Computed values

Within GGA-PBEsol, thallium hexafluorosilicate (Fm-3m) is found to have a lowest optical phonon at the zone centre (negative if imaginary) of 44.55 cm⁻¹, a mean electronic relative permittivity of 2.653, a long-wavelength refractive index (mean over directions) of 1.629 and a birefringence (extraordinary less ordinary index) of 0.000. In the lab, it shows a refractive index of 1.546 (powder, at 589 nm, grain immersion in white light). Hf2MoO8V (Cmm2) was studied in MACE-MPA-0 (machine-learned potential), where its lowest optical phonon at the zone centre (negative if imaginary) equals 80.43 cm⁻¹. 2H-WS2 (P63/mmc) (-2.25% uniaxial strain along [11-20]) was studied in SevenNet-l3i5+D3(BJ) (machine-learned potential), where its lowest optical phonon at the zone centre (negative if imaginary) equals 19.59 cm⁻¹. titanium dioxide-II (Pbcn) (+0.8% uniaxial strain along [001]) was studied in Buckingham (force field), where its lowest optical phonon at the zone centre (negative if imaginary) equals 226.3 cm⁻¹. AlNi (R-3m) was studied in DFT-LDA, where its lowest optical phonon at the zone centre (negative if imaginary) equals 206.6 cm⁻¹. Within GFN1-xTB (tight binding), CdGa4O8Sn (F-43m) is found to have a lowest optical phonon at the zone centre (negative if imaginary) of 69.31 cm⁻¹. ScInGa2Se6 (P-3m1) was studied in GGA-PBE, where its lowest optical phonon at the zone centre (negative if imaginary) equals 16.02 cm⁻¹. Al2GaInNi4 (Pmmm) was studied in GGA-PBE, where its lowest optical phonon at the zone centre (negative if imaginary) equals 86.54 cm⁻¹. C11b niobium disilicide (-0.5% biaxial strain in the (001) plane) was studied in PET-OMat-S (machine-learned potential), where its lowest optical phonon at the zone centre (negative if imaginary) equals 246.9 cm⁻¹. Within GGA-PBEsol, HfS4Zr (P-4m2) is found to have a lowest optical phonon at the zone centre (negative if imaginary) of -62.24 cm⁻¹. Within PET-OMat-S (machine-learned potential), TaV5C4Si2 (P-3m1) is found to have a lowest optical phonon at the zone centre (negative if imaginary) of 76.32 cm⁻¹. A freestanding sheet of molybdenum diselenide (+3% biaxial strain in its plane) was studied in GFN1-xTB (tight binding), where its lowest optical phonon at the zone centre (negative if imaginary) equals 133.4 cm⁻¹. Within PET-OMat-S (machine-learned potential), L12 MnPt3 is found to have a lowest optical phonon at the zone centre (negative if imaginary) of 112.4 cm⁻¹. Al4GaP7N12 (P3m1) was studied in PET-OMat-S (machine-learned potential), where its lowest optical phonon at the zone centre (negative if imaginary) equals -732.1 cm⁻¹. Within rigid-ion Morse (force field), ScAlO3 (C2/m) is found to have a lowest optical phonon at the zone centre (negative if imaginary) of 118.3 cm⁻¹. AlB2-type hafnium diboride (+0.8% uniaxial strain along [0001]) was studied in GGA-PBEsol, where its lowest optical phonon at the zone centre (negative if imaginary) equals 446.6 cm⁻¹.